First-principles data

HfTiTa2Si8 [Pm], -1.2% biaxial strain in the (001) plane
functional: PET-OMAD-S (machine-learned potential)
strain-induced change in total energy: 4.103 meV atom⁻¹
mean in-plane stress (negative in compression): -3.759 GPa

Ni4CeSi [No. 65], +0.75% biaxial strain in the (001) plane
functional: DFT (PBE)
distance from Ce to its farthest first-shell neighbor: 3.248 angstrom
strain perpendicular to the (001) plane: -0.626 %

NaBaV2F11 [I4/m]
functional: PBE+U
largest on-site spin moment: 1.030 μB

CuPdCoFe [No. 47], +3% biaxial strain in the (001) plane
functional: DFT (PBEsol)
atomic volume: 12 Å3/atom

Bi2CdS4, 2D sheet
functional: DFT (PBEsol)
conduction band minimum below the vacuum level: 5.1 eV

ordered CdS0.2Se0.8 [No. 160]
functional: MACE-MPA-0 (machine-learned potential)
B_0: 41 GPa

NbSiC2 [No. 160]
functional: DFT (PBEsol)
N(E) within ~0.2 eV of E_F: 0.461 states/eV per atom
average band velocity magnitude at E_F: 3.394 10⁵ m/s

ordered InSe0.5S0.5, 2D sheet, +2.4% biaxial strain in its plane
functional: DFT (PBEsol)
remark: doubtful
IP: 6.2 eV

Ni2BaPAs [No. 99], no spin
functional: DFT (PBE)
atomic volume: 19 Å3/atom

ordered Mg0.5Zn0.5O [No. 166], +1.5% uniaxial strain along [11-20]
functional: PET-OMat-S (machine-learned potential)
atomic volume: 10 Å3/atom

Bi2SeTe2, 2D sheet
functional: HSEsol
calculated band gap: 1.5 eV

RuSrO3 [No. 74]
functional: DFT (PBE)
E_form: -1.8 eV per atom

Al3Ir2Mn3 [No. 187]
functional: DFT (PBE)
total magnetic moment per atom: 1.2 Bohr magnetons per atom

ThAsTe [P4/nmm]
functional: PET-OMat-S (machine-learned potential)
Voigt–Reuss–Hill shear modulus: 37.00 GPa
Young's modulus (Voigt–Reuss–Hill average): 94.63 GPa
C11: 120.0 GPa
C12: 44.84 GPa
C13: 50.10 GPa
C33: 111.5 GPa

tetragonal NbKO3
functional: DFT (PBE)
ε_∞ (isotropic average): 5.874
static refractive index n(0) averaged over directions: 2.424
signed birefringence (n_ε − n_ω): -0.133
measured: NbKO3 (Amm2): electronic permittivity 4.5 (single crystal, at 1060 nm, square of refractive index at 1.06 um), refractive index 2.2 (single crystal, at 633 nm); NbKO3 (orthorhombic, Amm2): size of the birefringence 0.1789 (single crystal, at 532 nm)

NbTa2VO8 [No. 65], -2% biaxial strain in the (010) plane
functional: rSCAN
N(E) within ~0.4 eV of E_F: 0.345 states/eV per atom
spin polarisation of the electronic states near the Fermi level: 39.83 %
largest on-site spin moment: 2.131 μB

galena (PbS) [Fm-3m]
functional: DFT (PBE)
atomic volume: 27 Å3/atom
measured: volume 26.06 Å³/atom (250 K, diffraction)

HfO2 [P42/nmc], +3% biaxial strain in the (001) plane
functional: optB88-vdW
atomic volume: 12 Å3/atom
measured: unstrained HfO2 (P21/c): volume 11.53 Å³/atom (diffraction)

Zn2CdMgO4 [No. 156]
functional: TPSS
average electron effective mass: 0.16 m0

Al3Ag [No. 123], on the lattice of CuAl3
functional: DFT (PBEsol)
remark: without LO-TO splitting
ω_max(Γ): 356 1/cm

Zn4Mn [No. 229]
functional: revTPSS
remark: not the ground state
total magnetic moment per atom: 0.0 Bohr magnetons per atom

BiAuSbCl [No. 160], at 1 GPa
functional: DFT (PBE)
atomic volume: 33 Å3/atom

Co2Rh [No. 164], +2% biaxial strain in the (0001) plane, other dimensions held
functional: DFT (PBEsol)
total magnetic moment per atom: 1.2 Bohr magnetons per atom

WS2, sheet, +0.5% uniaxial strain along a shortest lattice vector
functional: DFT (PBE)
calculated band gap: 1.8 eV